We ran r²SCAN on cubic Cs₆PtBi (Fm3̄m) and found that its average volume per atom is 94.2 Å³/atom. Experimentally, RbLuS2 (R-3m) has a volume of 26.25 Å³/atom (293 K, diffraction). We ran r²SCAN on hexagonal RbLuS₂ (P6₃/mmc) and found that its average volume per atom is 26.1 Å³/atom. We ran r²SCAN on ThO(CN2) (P21/m) and found that its average volume per atom is 13.0 Å³/atom. When trigonal Sn₂C₃Cl₄ (P3̄m1) is calculated with r2SCAN+rVV10, the average volume per atom is 23.0 Å³/atom.